Relaxed structures from a DFT study of B on O's site in SrBi2Ta2O9 (Cmc21)

They can include metastable forms and reference structures, such as a clean host or a free molecule. Learned potentials proposed many of the starting structures, and made any amorphous part.

A periodic cell (BBi16O71Sr8Ta16, charge -3), relaxed in DD-RSH-CAM with forces of up to 0.11 eV/Å left:
112
Lattice="0 0 -11.1166 0 11.1055 -5.5583 12.5713 -2.7764 0" pbc="T T T"
O 10.6 8.341 -15.488
O 1.699 8.369 -15.429
O 6.366 8.321 -15.216
O 0.014 6.718 -14.109
O 3.876 7.27 -14.095
Ta 10.5 4.194 -14.01
O 8.704 4.524 -13.999
Ta 2.064 6.96 -14.002
Sr 0.004 9.779 -14.018
Bi 5.083 3.997 -13.48
Bi 7.5 6.748 -13.52
Bi 4.941 9.475 -13.401
O 10.603 2.75 -12.683
O 2.027 5.499 -12.707
O 10.563 8.299 -12.695
O 1.684 2.734 -12.644
O 10.944 5.54 -12.647
O 1.642 8.285 -12.646
O 6.376 2.736 -12.426
O 6.207 8.085 -12.389
O 6.322 5.401 -12.325
O 3.857 9.363 -11.473
O 8.695 1.069 -11.424
O 3.902 3.819 -11.369
O 8.686 6.635 -11.424
O 0.005 9.932 -11.251
Sr 0.026 1.379 -11.161
Ta 10.5 1.378 -11.234
Sr 12.554 4.135 -11.213
Ta 2.084 4.161 -11.227
O 0.023 4.362 -11.241
Ta 10.487 6.924 -11.24
Ta 2.019 9.712 -11.238
Bi 7.487 4.317 -10.764
Bi 7.578 -1.317 -10.726
Bi 4.818 1.533 -10.617
Bi 5.09 7.106 -10.639
O 2.082 0.049 -9.935
O 10.86 0.034 -9.875
O 1.801 2.79 -9.851
O 10.494 2.81 -9.907
O 2.072 5.59 -9.928
O 10.855 5.566 -9.871
O 1.682 8.351 -9.873
O 10.537 8.358 -9.925
O 6.276 -0.009 -9.804
O 6.202 3.002 -9.728
O 6.447 5.803 -9.624
O 6.205 8.569 -9.619
O 8.672 -1.212 -8.716
O 3.888 7.308 -8.582
O 12.536 -1.571 -8.544
Ta 10.5 -1.378 -8.458
Sr 0.003 4.141 -8.451
O -0.001 6.695 -8.532
Ta 2.216 1.386 -8.424
Ta 10.478 4.167 -8.438
O 8.677 4.588 -8.444
Sr 12.563 6.944 -8.45
Ta 2.078 6.953 -8.448
B 4.379 1.5 -8.253
Bi 6.864 1.294 -8.095
Bi 5.083 9.611 -7.951
Bi 7.595 6.752 -7.895
Bi 4.712 3.809 -7.848
O 1.914 -0.074 -7.156
O 2.066 5.498 -7.163
O 10.587 8.302 -7.162
O 10.803 -0.019 -7.085
O 1.711 2.737 -7.103
O 10.497 2.749 -7.111
O 10.936 5.521 -7.091
O 1.685 8.289 -7.087
O 6.23 8.227 -6.856
O 6.253 -0.308 -6.716
O 6.27 2.966 -6.574
O 6.385 5.64 -6.606
O 3.841 3.8 -5.763
O 0.002 4.386 -5.794
O 8.727 6.696 -5.833
O 3.91 9.388 -5.828
O 0.042 9.955 -5.767
Sr 12.559 -1.412 -5.723
Ta 10.427 1.373 -5.666
Sr 12.56 4.145 -5.659
Ta 1.99 4.161 -5.653
Ta 10.545 6.944 -5.687
Ta 2.099 9.701 -5.675
O 8.651 1.006 -5.571
Bi 7.551 -1.102 -5.171
Bi 7.43 4.285 -5.238
Bi 5.135 7.063 -5.242
Bi 4.972 1.613 -5.073
O 2.101 0.033 -4.385
O 2.022 5.586 -4.369
O 10.955 0.025 -4.319
O 1.639 2.806 -4.314
O 10.539 2.804 -4.344
O 10.891 5.573 -4.322
O 6.319 0.189 -4.038
O 6.238 2.919 -3.984
O 6.259 5.604 -3.956
O 3.881 1.77 -3.095
O 8.727 -1.03 -3.021
O 0.044 1.132 -3.003
Ta 10.524 -1.366 -2.911
Ta 2.04 1.395 -2.892
Sr 12.557 1.434 -2.875
Bi 7.554 1.26 -2.362
O 2.082 -0.038 -1.608
O 10.939 -0.026 -1.534
O 6.425 -0.185 -1.384

A periodic cell (BBi16O71Sr8Ta16, charge +1, net moment 2 μB), relaxed in DD-RSH-CAM:
112
Lattice="0 0 -11.1166 0 11.1055 -5.5583 12.5713 -2.7764 0" pbc="T T T"
O 10.463 8.365 -15.483
O 1.654 8.356 -15.435
O 6.22 8.561 -15.135
O 8.671 4.559 -14.167
O 3.886 7.31 -14.174
O 12.539 3.938 -14.093
Ta 10.533 4.176 -13.999
Ta 2.055 6.942 -14.032
Sr 0.017 9.735 -13.996
Bi 5.041 4.025 -13.411
Bi 7.553 6.805 -13.42
Bi 4.999 9.57 -13.444
O 10.511 2.733 -12.712
O 2.058 5.511 -12.717
O 10.874 5.524 -12.652
O 1.661 8.275 -12.652
O 10.5 8.288 -12.713
O 1.668 2.725 -12.645
O 6.235 2.604 -12.392
O 6.373 5.399 -12.359
O 6.193 8.145 -12.376
O 8.692 0.987 -11.383
O 3.908 3.808 -11.415
O 8.662 6.572 -11.352
O 3.897 9.327 -11.394
O 0.019 4.378 -11.306
O 12.559 7.145 -11.275
Sr 0.023 1.377 -11.204
Ta 10.517 1.368 -11.233
Ta 2.055 4.158 -11.241
Sr 0.003 6.922 -11.214
Ta 10.51 6.933 -11.216
Ta 2.044 9.705 -11.248
Bi 7.539 -1.178 -10.733
Bi 5.021 1.666 -10.691
Bi 7.626 4.439 -10.716
Bi 4.973 7.259 -10.729
O 2.103 0.019 -9.94
O 10.908 0.024 -9.885
O 1.777 2.785 -9.876
O 10.505 2.8 -9.936
O 2.064 5.561 -9.922
O 10.89 5.571 -9.887
O 1.712 8.334 -9.872
O 10.498 8.362 -9.921
O 6.151 3.171 -9.696
O 6.405 0.241 -9.631
O 6.322 5.758 -9.601
O 6.176 8.54 -9.6
O 8.692 4.589 -8.627
O 3.919 7.199 -8.556
O 12.549 -1.604 -8.533
O 8.695 -0.858 -8.538
Ta 2.151 1.391 -8.455
O 12.57 3.923 -8.539
Ta 10.574 -1.373 -8.441
Sr 0.038 4.164 -8.424
Ta 10.507 4.162 -8.449
Ta 2.062 6.945 -8.439
Sr -0.001 9.701 -8.449
Bi 5.044 4.474 -8.31
B 4.28 1.77 -7.972
Bi 7.689 0.963 -7.939
Bi 5.064 9.491 -7.877
Bi 7.668 6.75 -7.816
O 5.348 2.24 -7.425
O 10.468 2.722 -7.162
O 10.489 8.273 -7.156
O 1.978 -0.082 -7.142
O 10.906 -0.034 -7.092
O 1.671 2.75 -7.061
O 2.056 5.499 -7.138
O 10.897 5.509 -7.1
O 1.685 8.289 -7.097
O 6.408 5.284 -6.932
O 6.412 -0.26 -6.829
O 6.286 8.147 -6.787
O 8.679 0.934 -5.814
O 8.677 6.531 -5.836
O 3.905 9.295 -5.764
Sr 0.013 1.374 -5.681
Ta 10.523 1.377 -5.658
O 12.516 1.621 -5.73
Ta 2.103 4.115 -5.668
Sr 0.011 6.904 -5.672
Ta 10.543 6.933 -5.666
O 12.553 7.18 -5.748
Ta 2.087 9.699 -5.666
O 3.883 3.779 -5.574
Bi 7.547 -1.145 -5.061
Bi 5.014 7.188 -5.061
Bi 7.622 4.411 -4.99
Bi 4.88 1.635 -4.912
O 2.086 0.024 -4.373
O 10.457 2.811 -4.367
O 1.995 5.594 -4.36
O 10.886 0.01 -4.302
O 1.63 2.782 -4.298
O 10.886 5.577 -4.324
O 6.257 2.956 -4.051
O 6.312 0.166 -3.951
O 6.385 5.778 -4.012
O 8.672 -1.007 -2.977
O 0.01 1.114 -2.966
O 3.877 1.776 -3.016
Ta 10.496 -1.372 -2.886
Ta 1.999 1.385 -2.884
Sr 0.006 4.183 -2.907
Bi 7.558 1.191 -2.327
O 2.067 -0.057 -1.588
O 10.925 -0.044 -1.537
O 6.371 -0.208 -1.243

A periodic cell (BBi16O71Sr8Ta16, charge +5), relaxed in r2SCAN with forces of up to 0.40 eV/Å left:
112
Lattice="0 0 -11.1166 0 11.1055 -5.5583 12.5713 -2.7764 0" pbc="T T T"
O 10.529 8.404 -15.465
O 1.744 8.443 -15.39
O 6.371 8.378 -15.076
O 8.635 4.5 -14.137
Ta 2.128 7.056 -14.064
O 3.987 7.364 -14.079
Ta 10.503 4.171 -13.992
O 0.031 6.727 -14.042
Sr 12.531 6.907 -13.987
Bi 5.15 3.891 -13.572
Bi 7.556 6.794 -13.58
Bi 5.03 9.467 -13.499
O 2.265 5.467 -12.852
O 10.495 2.707 -12.693
O 10.426 8.285 -12.709
O 1.838 2.751 -12.586
O 10.835 5.516 -12.62
O 1.731 8.265 -12.582
O 6.233 2.511 -12.287
O 6.362 5.407 -12.35
O 6.337 8.194 -12.313
Ta 1.971 4.348 -11.397
O 8.608 0.981 -11.313
Sr 0.025 1.381 -11.252
O 0.078 4.415 -11.308
O 4 9.288 -11.266
O 0.004 9.965 -11.33
Bi 4.931 0.9 -11.23
Ta 10.41 1.369 -11.214
Sr 12.531 4.226 -11.193
O 8.65 6.471 -11.237
Ta 10.544 6.966 -11.213
Ta 2.16 9.654 -11.166
Bi 7.575 -1.288 -10.755
O 3.846 3.662 -10.764
Bi 7.721 4.539 -10.807
Bi 5.073 7.013 -10.757
O 2.109 5.745 -10.058
O 2.087 0.132 -9.964
O 10.529 2.837 -9.929
O 10.485 8.404 -9.916
O 10.923 0.034 -9.846
O 1.854 2.909 -9.779
B 3.27 2.887 -9.822
O 10.909 5.605 -9.835
O 1.71 8.42 -9.781
O 6.244 0.121 -9.711
O 6.363 8.346 -9.57
O 6.332 5.568 -9.529
O 3.856 2.019 -8.929
O 4.001 7.278 -8.575
O 8.594 -0.996 -8.546
O 8.644 4.549 -8.535
O 0.063 6.732 -8.459
Ta 10.421 -1.35 -8.447
O 0.075 1.149 -8.446
Sr 0 4.2 -8.407
Ta 10.489 4.199 -8.44
Ta 2.107 6.937 -8.437
Sr 0.007 9.761 -8.401
Ta 1.972 1.264 -8.328
Bi 5.026 9.37 -8.103
Bi 7.58 1.176 -7.894
Bi 7.613 6.776 -7.938
Bi 4.984 4.198 -7.679
O 2.178 5.391 -7.268
O 2.293 -0.162 -7.189
O 10.52 2.723 -7.163
O 10.895 -0.043 -7.079
O 10.873 5.532 -7.059
O 10.474 8.292 -7.135
O 1.828 2.656 -6.997
O 1.846 8.269 -7.015
O 6.272 2.678 -6.875
O 6.299 -0.121 -6.777
O 6.303 8.218 -6.765
O 6.303 5.541 -6.666
O 8.618 1.055 -5.874
O 0.05 4.385 -5.758
O 4.027 9.664 -5.756
Ta 10.483 1.387 -5.69
O 4.016 3.938 -5.73
O 8.634 6.573 -5.721
Ta 10.498 6.934 -5.656
Sr 0 6.961 -5.66
Ta 2.114 9.757 -5.693
O 0.025 9.95 -5.746
Sr 12.556 -1.367 -5.579
Ta 2.1 4.194 -5.643
Bi 7.568 -1.277 -5.199
Bi 5.064 1.484 -5.159
Bi 5.09 7.071 -5.159
Bi 7.667 4.36 -5.13
O 2.107 5.712 -4.452
O 2.11 0.106 -4.429
O 10.506 2.82 -4.377
O 10.836 0.052 -4.304
O 1.772 2.881 -4.251
O 10.881 5.586 -4.282
O 6.322 0.076 -4.032
O 6.349 2.858 -3.999
O 6.289 5.61 -3.956
O 8.623 -0.994 -2.968
O 4.01 1.68 -3.013
Ta 10.472 -1.353 -2.864
O 0.025 1.226 -2.949
Ta 2.129 1.421 -2.912
Sr 12.527 1.41 -2.943
Bi 7.609 1.188 -2.449
O 2.075 -0.046 -1.633
O 10.891 -0.008 -1.495
O 6.337 -0.208 -1.325

A periodic cell (BBi16O71Sr8Ta16, charge +2, atomic moments summing to 0.6 μB), relaxed in r2SCAN with forces of up to 0.35 eV/Å left:
112
Lattice="0 0 -11.1166 0 11.1055 -5.5583 12.5713 -2.7764 0" pbc="T T T"
O 10.427 8.399 -15.487
O 1.679 8.378 -15.379
O 6.301 8.454 -15.122
O 8.623 4.555 -14.185
O 12.538 3.929 -14.059
O 3.955 7.301 -14.14
Ta 10.505 4.166 -13.991
Sr 12.559 6.916 -13.96
Ta 2.102 6.954 -14.004
Bi 5.053 4.088 -13.592
Bi 5.027 9.58 -13.58
Bi 7.573 6.832 -13.54
O 10.435 2.687 -12.731
O 2.104 5.469 -12.738
O 10.478 8.253 -12.733
O 1.684 2.708 -12.607
O 10.837 5.493 -12.606
O 1.692 8.236 -12.591
O 6.31 2.711 -12.421
O 6.314 5.481 -12.385
O 6.301 8.252 -12.374
O 3.952 3.812 -11.382
O 3.952 9.336 -11.362
O 8.617 1.005 -11.322
O 0.006 4.395 -11.29
O 8.613 6.591 -11.336
Sr 12.564 -1.392 -11.214
Ta 10.466 1.37 -11.217
Ta 2.078 4.158 -11.235
Sr 12.567 4.152 -11.177
Ta 10.473 6.935 -11.202
O 12.562 7.144 -11.236
Ta 2.085 9.699 -11.226
Bi 5.031 1.731 -10.863
Bi 5.008 7.243 -10.858
Bi 7.493 -1.183 -10.847
Bi 7.625 4.398 -10.833
O 2.217 0.06 -9.921
O 10.464 2.838 -9.943
O 2.105 5.589 -9.927
O 10.446 8.4 -9.933
O 10.884 0.034 -9.835
O 1.764 2.799 -9.842
O 10.857 5.587 -9.839
O 1.76 8.349 -9.812
O 6.221 3.118 -9.682
O 6.274 0.148 -9.573
O 6.342 5.766 -9.645
O 6.253 8.472 -9.591
O 8.632 4.603 -8.572
O 8.632 -0.884 -8.474
O 0.022 1.148 -8.513
Ta 2.048 1.355 -8.455
O 0.01 6.693 -8.498
O 4.001 7.141 -8.523
Ta 10.492 -1.368 -8.435
Sr 0.038 4.177 -8.412
Ta 10.466 4.168 -8.433
Bi 4.994 4.542 -8.407
Ta 2.112 6.933 -8.427
Sr 0.004 9.687 -8.418
Bi 7.62 1.029 -8.007
B 4.276 1.743 -7.969
Bi 5.073 9.55 -8.007
Bi 7.659 6.785 -7.93
O 5.287 2.296 -7.404
O 2 -0.152 -7.174
O 10.433 2.679 -7.18
O 10.441 8.232 -7.169
O 10.908 -0.071 -7.06
O 1.835 2.708 -7.06
O 2.128 5.45 -7.145
O 10.888 5.489 -7.049
O 1.733 8.264 -7.038
O 6.315 5.383 -6.918
O 6.32 -0.153 -6.785
O 6.346 8.256 -6.773
O 8.629 0.959 -5.803
O 8.63 6.513 -5.786
Ta 10.496 1.37 -5.664
O 12.546 1.586 -5.743
Ta 10.516 6.927 -5.654
O 12.568 7.197 -5.699
O 3.969 9.287 -5.699
Ta 2.138 9.681 -5.655
Sr 0.005 1.372 -5.63
Ta 2.162 4.138 -5.629
Sr 0.014 6.901 -5.645
O 3.965 3.795 -5.459
Bi 7.556 -1.187 -5.192
Bi 5.017 7.158 -5.191
Bi 7.654 4.403 -5.113
Bi 4.851 1.561 -4.951
O 2.148 0.061 -4.386
O 10.448 2.831 -4.39
O 2.034 5.627 -4.374
O 10.855 0.021 -4.268
O 1.655 2.791 -4.272
O 10.869 5.589 -4.282
O 6.328 2.869 -4.055
O 6.321 5.681 -4.018
O 6.255 0.076 -3.937
O 3.931 1.768 -2.952
Ta 10.442 -1.372 -2.873
O 8.601 -1.014 -2.922
O 0.009 1.102 -2.935
Ta 2.033 1.384 -2.863
Sr 12.565 1.398 -2.877
Bi 7.569 1.224 -2.447
O 2.119 -0.097 -1.588
O 10.884 -0.062 -1.492
O 6.268 -0.078 -1.236
